Calculated properties

In3AsSb2 (Cm), neutral V_Sb center, biaxially strained by +2.25% in the (001) plane, supercell of 30 atoms, pure-element chemical potentials
functional: PET-MAD-S 1.6 (machine-learned potential)
formation energy: 2.59 eV

CoFe2 (1 0 0) (Fmmm), t_film = 5.7 Å
functional: PBE
remark: doubtful
density of states within about 0.2 eV of the Fermi level: 1.065 states/eV per atom

GaP
functional: PBE
volume: 20.9 Å³ per atom
observed: volume = 20.24 Å³/atom (diffraction)

NiPt2Co (1 1 0) (Pmmm), t_film = 6.5 Å
functional: PBE
magnetic moment: 0.90 μB per atom

FeMnNi2 (1 1 0) (P4/mmm), t_film = 3.7 Å
functional: LDA
work function: 4.53 eV

Ba2AgSb (Fm-3m), (110) surface, 8.7 Å film
functional: PBEsol
mean distance to the nearest neighbour: 3.470 Å
distance between the film's outermost nuclei: 5.700 Å
shortest distance between two atoms: 3.416 Å

GeSb2Te4 (R3m), two-dimensional crystal, 2-layer stack
functional: LDA
cleavage energy: 0.46 J/m²

Ni2PtFe (Pmmm)
functional: vdW-DF-cx
calculated band gap: 0.00 eV

H4SnN2F2 (C2/m), neutral V_Sn center, cell size N_atoms = 36
functional: HSE06@PBE
calculated gap between filled and empty levels: 1.919 eV
net spin moment of the cell: 4 μB
largest spin moment on one atom: 0.314 μB

MoTaTe4 (P-6m2), neutral V_Ta center, cell size N_atoms = 24
functional: rev-vdW-DF2
mean outward shift of the defect site's first shell of neighbours: 0.020 Å
largest shift of a host atom: 0.124 Å

Al4ZnCu (I422)
functional: PET-OMAD-S (machine-learned potential)
volume: 15.2 Å³ per atom

bcc Fe (Im-3m), (001) surface, 12.7 Å film
functional: PBE
density of states within about 0.2 eV of the Fermi level: 1.152 states/eV per atom
spin polarisation near the Fermi level: -1.25 %
largest spin moment on one atom: 2.916 μB

ordered InBr0.25Cl0.75 (Cm)
functional: LDA
electron effective mass: 0.26 electron masses

rhombohedral Bi2Se3
functional: PBE+rVV10L
remark: doubtful: the gap is so narrow that the bands may be crossed or inverted
calculated band gap: 0.11 eV
observed: band gap = 0.27 eV (tetradymite, 298 K)

RuMo (11-20) (P-6m2), t_film = 5.5 Å
functional: PET-OMat-S (machine-learned potential)
surface energy: 2.55 J/m²

SnGe2Si3C6 (P-62m)
functional: rVV10
remark: doubtful: the cell and its end members may not have kept one structure
energy of mixing from GeSiC2 and SnSiC2 in the P-6m2 structure: -27.76 meV/atom